First-principles data

formula  symmetry  case  measured  theory  computed smallest direct gap [eV]
molybdenum disulfide (MoS2)  -  two-dimensional crystal, uniaxial Δa/a0 = +2%, with a the shortest lattice vector  -  HSE06  2.048
alpha-silicon nitride  -  (0001)-plane biaxial strain: -3%, cell clamped out of plane  unstrained Si3N4 (P31c): optical gap 5.6 eV (powder, diffuse reflectance edge)  mBJ  6.510
sodium iodide (NaI)  Fm-3m  +1.2% equibiaxial strain in (001)  unstrained NaI (rock salt, Fm-3m): band gap 5.9 eV (mostly low-temperature values)  HSE06@PBE  4.587
Zn2GeSiN4  Pc  -  -  HSE06@PBE  4.006
gallium aluminum nitride Ga2AlN3  P3m1  -0.8% equibiaxial strain in (10-10)  Ga2AlN3 (alloy, P63mc): band gap 4.09 eV (film, photoluminescence peak)  HSE06@PBE  3.756
hafnium tin titanium oxide HfSnTi2O8  P2  -  -  PBE  3.110
Ga2PAs  P3m1  +3% biaxial strain in the (0001) plane, other dimensions held  GaP0.5As0.5 (alloy, F-43m): smallest direct gap 2.04 eV (polycrystal, 1e+17 carriers per cm³, 300 K, electroreflectance)  PBE0@PBE  1.841
SnGe3O8  Immm  -  -  PBEsol  1.185
aluminum bromide Al4Br7  R-3m  same cell size and shape as In4Br7  -  LDA  2.557
scandium indium aluminum oxide ScInAl2O6  Cm  -  -  HSE06  5.323
aluminum scandium indium nitride Al2ScInN4  P2/m  -  -  PBE0  3.891
R-niobium pentoxide  -  uniaxial strain ε = -1% along [100]  unstrained Nb2O5 (orthorhombic, Pbam): band gap 3.5 eV  HSE06@PBE  4.921
zirconium hafnium oxide ZrHfO4  I-4m2  +3% equibiaxial strain in (001)  -  GW (G0W0@PBE)  5.817
rocksalt aluminum nitride  -  -  AlN (F-43m): smallest direct gap 5.93 eV (film, spectroscopic ellipsometry)  HSE06  6.823
Li4OS  P-43m  -  -  PBE0@PBE  4.699
barium zirconium titanium oxide Ba2ZrTiO6  Fm-3m  -  -  HSE06  3.758
SnPbSSe  Pm  -1% equibiaxial strain in (001)  -  GW (G0W0@PBE)  1.026
aluminum scandium oxide AlScO3  P3m1  -  -  PBEsol  3.510
CsCl-type rubidium iodide  Pm-3m  -  RbI (rocksalt, Fm-3m): band gap 6.1 eV  PBEsol  3.665
GaInSSe  P3m1  (0001)-plane biaxial strain: +4.5%, cell clamped out of plane  -  PBE+D3(BJ)  0.357
gallium nitride (GaN)  P-6m2  -  GaN (2H, P63mc): band gap 3.4 eV  LDA  1.638
TiZrSrBaO6  F-43m  -1% equibiaxial strain in (001)  -  B3LYP  4.241
Ge3Si  Cm  -  -  LDA  0.348
InB2AlP4  Amm2  uniaxial strain ε = +1% along [001]  -  PBE  0.440